At the r2SCAN level, B2AsSb (R3m) (at the lattice parameters of B2PSb) shows a conduction-band effective mass of 0.29 m_e. According to r2SCAN, MgGeN2 (R3m) has a formation enthalpy of -0.50 eV per atom. At the PBE+SOC level, MoReP2 (P-3m1) (at the lattice parameters of MoHfP2) shows a density of states within about 0.2 eV of the Fermi energy of 0.710 states/eV per atom. At the SevenNet-l3i5 (machine-learned potential) level, HfTi2N3 (C2/m) shows an E − E(P2/m ordering) of -1.535 meV atom⁻¹. At the LDA level, LiNiAl2 (Fm-3m) shows an average volume per atom of 12.0 Å3/atom. At the PBE+U level, NaEu4B3N6 (Im-3m) shows an average volume per atom of 15.4 Å3/atom. At the PBE+U level, NaCu2VF7 (C2/m) shows a net magnetic moment μ of 0.00 μB per atom. At the PBEsol level, Ga2ScAlO6 (R3) (R3 site ordering, fraction of unlike pairs = 100%) shows an a of 5.023 angstrom, a unit cell dimension c of 13.59 angstrom, a ρ of 5.156 g/cm^3 and an average distance from each atom to its closest neighbor of 1.926 angstrom. At the r2SCAN level, YZr2Ni3Al3 (Amm2) shows a density of states within about 0.4 eV of the Fermi energy of 0.516 states/eV per atom. According to PBE, MnFeAs (P-62m) ((10-10) plane strained biaxially by +1.5%) has a max. atomic spin moment m_s of 3.112 Bohr magnetons, a total energy per atom referenced to zero strain of 4.467 meV atom⁻¹ and an average of the two in-plane principal stresses (tension taken as positive) of 3.507 GPa. Experiment gives unstrained MnFeAs (tetragonal, P4/nmm) an ordered moment of 3.6 μB (for Mn, 290 K). At the PBE level, c-BN (uniaxial ε_[110] = +2.4%, ε_⊥ = 0) shows a wavenumber of the lowest-lying optical phonon at the Brillouin zone centre (negative if imaginary) of 957.2 cm-1 and an ε_∞ (isotropic average) of 4.646. In the lab, unstrained BN (cubic, F-43m) shows an electronic permittivity of 4.5 (300 K). According to LDA, Na3Cl2I (P-6m2) has a ρ of 3.057 g/cm^3, an average distance from each atom to its closest neighbor of 2.846 angstrom, an a of 3.969 angstrom, a unit cell dimension c of 10.62 angstrom and an average distance from the Na site to its first coordination shell of 2.940 angstrom. At the HSE06 level, a free-standing 2D crystal of ZnSn2O3 shows an ionization energy of 5.51 eV. At the PBEsol level, TlScZr2O6 (Amm2) (remark: doubtful) shows a hole effective mass m_h* harmonically averaged over directions of 1.422 m_e. According to PET-OMat-S (machine-learned potential), LiYTe2 (R-3m) has an average volume per atom of 28.8 Å3/atom. According to PBE, A15 V3Ir has an average volume per atom of 13.7 Å3/atom. In the lab, it shows a volume of 13.70 Å³/atom (diffraction). According to MACE-MPA-0 (machine-learned potential), NiCoPd (I4mm) has a bulk modulus B of 186 GPa. According to MACE-MPA-0 (machine-learned potential), cubic ZrO2 has a formation enthalpy of -3.45 eV per atom. When ZrO2 (phase not stated) is measured, the formation enthalpy is -258.2 kcal/mol (298 K). According to PBE+D3(BJ), Au2Ga2S3Se (Pm) has a computed band gap E_g of 0.00 eV. According to r2SCAN, wurtzite SiC (under uniaxial strain of -1.5% in the [11-20] direction) has a computed band gap E_g of 2.52 eV. When unstrained SiC (2H, P63mc) is measured, the band gap is 3.3 eV. According to PBE, NiCu2Ti (F-43m) has a formation enthalpy of -0.16 eV per atom. According to PBE, TaSbO5 (Cmmm) has an a of 7.538 angstrom, a lattice constant b of 9.383 angstrom, a unit cell dimension c of 7.528 angstrom, a ρ of 4.774 g/cm^3, an average distance from each atom to its closest neighbor of 1.920 angstrom and a minimum first-shell coordination distance d_min of Ta of 1.891 angstrom. According to r2SCAN, RbAu (Pm-3m) ((001) plane strained biaxially by +0.75%) has a computed band gap E_g of 0.72 eV. At the LDA level, Li2BiH5 (I4/m) shows a formation enthalpy of 0.08 eV per atom. According to RPBE, In2Al2P3As (R3m) ((0001)-plane biaxial strain: -3.6%, cell clamped out of plane) has a conduction-band effective mass of 0.29 m_e. At the PBE+U level, Sr2NiSn2O7 (P-421m) shows a max. atomic spin moment m_s of 1.780 Bohr magnetons. At the LDA level, SnPb3Se3Te (P4mm) (remark: doubtful: it includes the strain energy of another functional's geometry) shows a formation enthalpy of -0.43 eV per atom. According to PBEsol, SnZrO3 (Pm-3m) has an average volume per atom of 14.1 Å3/atom. According to PBE+D3(BJ), Ag2VF6 (P-3m1) has a formation enthalpy of -1.87 eV per atom. According to PBE, MgZnSn2O6 (R3) has an average volume per atom of 11.8 Å3/atom. At the PBE+D3(BJ) level, Li2TaNbAs2Cl2 (P-6m2) shows a density of states within about 0.4 eV of the Fermi energy of 0.642 states/eV per atom. According to GFN1-xTB (tight binding), In4NAs3 (R3m) (+2.4% biaxial strain in the (10-10) plane) has an average volume per atom of 25.1 Å3/atom.